First-principles data

CuPtRuTa (Pmmm, no. 47) by HSE06 => formation energy per atom -0.49 eV per atom
SnTe (R-3m, no. 166), -0.75% equibiaxial strain in (0001) by HISS => theoretical energy band gap 0.00 eV [measured: unstrained SnTe (Fm-3m): band gap 0.2 eV]
MoNbS3Se (P3m1, no. 156) by GFN1-xTB (tight binding) (remark: doubtful: it relaxed to a cell whose proportions differ from the given one's by over 8%; without LO-TO splitting) => highest phonon wavenumber at q = 0 (without LO–TO splitting) 366 cm⁻¹
BiLaLi2Se3S (Pm, no. 6) by r2SCAN => formation energy per atom -1.42 eV per atom